{"compound": "Pt3S2Se2Te2", "space_group": "P3m1", "method": "rev-vdW-DF2", "density of electronic states g(E) within roughly 0.2 eV on either side of the Fermi level [states/eV per atom]": 0.395}
{"compound": "Sn2Ti3Zr3Ge", "space_group": "P-62m", "method": "r2SCAN+SOC", "formation energy [eV/atom]": -0.7}
{"compound": "cubic CaSiO3 perovskite", "space_group": "Pm-3m", "system": "at 3 GPa", "method": "HSE06", "cell volume per atom [Å³ per atom]": 9, "measured": "CaSiO3 (P-1) at ambient pressure: volume = 13.23 Å³/atom (diffraction)"}
{"compound": "Hg3MgS2Se2", "space_group": "R-3m", "system": "on the lattice of MgPb3S2Se2", "method": "HSE06", "computed bandgap energy [eV]": 0.0}
{"compound": "Li4MgP2", "space_group": "Cmmm", "method": "LDA", "density of electronic states g(E) within roughly 0.2 eV on either side of the Fermi level [states/eV per atom]": 0.241}
{"compound": "SnSeO", "space_group": "P3_1", "system": "-0.5% biaxial strain in the (0001) plane", "method": "r2SCAN", "reciprocal of the direction-averaged inverse hole effective mass [m_0]": 1.361, "total energy per atom referenced to zero strain [meV atom⁻¹]": 0.241, "average in-plane normal stress (+ tensile, − compressive) [GPa]": -0.175}
{"compound": "Fe3Ta2Zr", "space_group": "P4/mmm", "method": "r2SCAN+SOC", "net spin moment [μB per atom]": 0.4}
{"compound": "R-phase bismuth ferrite", "system": "+2% biaxial strain in the (11-20) plane", "method": "HISS", "net spin moment [μB per atom]": 0.0, "measured": "BiFeO3 (perovskite): saturation moment per atom = 0.01 μB (in a saturating field, 5 K, weak ferromagnetism of canted antiferromagnet, epitaxial film, SQUID magnetometry)"}
{"compound": "beta-acetonitrile (C2H3N)", "method": "GW (G₀W₀@HSE06)", "computed direct band gap [eV]": 11.38}
{"compound": "Ti4WCu3", "space_group": "P4/mmm", "method": "MACE-MPA-0 (machine-learned potential)", "cell volume per atom [Å³ per atom]": 15}
{"compound": "In7P2As3Sb2", "space_group": "R3m", "system": "+0.5% uniaxial strain along [0001]", "method": "r2SCAN", "total energy per atom referenced to zero strain [meV atom⁻¹]": 0.207, "uniaxial stress (+ tensile, − compressive) [GPa]": 0.462}
{"compound": "Pb2AgCu3S4Se2", "space_group": "P1", "method": "PET-OMat-S (machine-learned potential)", "G_Hill [GPa]": 12.55, "Hill-averaged Young's modulus [GPa]": 34.94, "isotropic Poisson ratio (VRH)": 0.393, "polycrystalline longitudinal sound velocity [km/s]": 3.486, "aggregate shear-wave velocity VS [km/s]": 1.466, "Debye characteristic temperature from elastic data [K]": 171.9}
{"compound": "Bi2Sb2STe5", "space_group": "P2/m", "method": "rev-vdW-DF2", "cell volume per atom [Å³ per atom]": 33}
{"compound": "SNF", "space_group": "P-42_1c", "system": "at 1 GPa", "method": "r2SCANh", "threshold energy for strong absorption (10 per micrometer) [eV]": 5.346, "power reflection coefficient at 589 nm [%]": 9.812, "optical constant n at 589 nm": 1.912, "extinction coefficient at 589 nm": 0.000, "optical constant n at 193 nm": 2.062, "extinction coefficient at 193 nm": 1.028}
{"compound": "Cu2Au8Mn", "space_group": "C2/m", "method": "r2SCAN", "density of electronic states g(E) within roughly 0.4 eV on either side of the Fermi level [states/eV per atom]": 0.289, "near-EF spin polarization [%]": -3.81, "largest local magnetic moment (spin contribution) [Bohr magnetons]": 4.374}
{"compound": "In2PdLaSi", "space_group": "I4mm", "system": "+3.6% shear strain between [001] and [100]", "method": "PET-OMat-S (machine-learned potential)", "total energy per atom referenced to zero strain [meV atom⁻¹]": 3.697, "stress in shear [GPa]": 1.454}